Calculated properties

* ilmenite-type zinc metasilicate [R-3, No. 148]: WC mean atomic volume 9.0 Å³ per atom; vs expt.: ZnSiO3 (C2/c): volume 11.05 Å³/atom (diffraction)
* trigonal ZrMoCN [P-3m1, No. 164], +3% (0001) biaxial strain: GGA-PBEsol mean atomic volume 11.7 Å³ per atom
* tetragonal Rb2HCl [P4/mbm, No. 127]: GGA-PBE mean atomic volume 29.8 Å³ per atom
* cubic Cd3SnS4 [Pm-3m, No. 221]: r²SCAN mean atomic volume 21.2 Å³ per atom
* L12 Nb3Si: r²SCAN mean atomic volume 16.7 Å³ per atom; vs expt.: volume 18.79 Å³/atom (diffraction)
* rhombohedral Ga3Al2P4As [R3m, No. 160]: PET-OMAD-S (machine-learned potential) mean atomic volume 20.7 Å³ per atom
* tetragonal BaCaRu2O6 [P4/mmm, No. 123]: GGA-PBE mean atomic volume 12.6 Å³ per atom
* In6GaAlN8 [P3m1]: GFN1-xTB (tight binding) mean atomic volume 16.0 Å³ per atom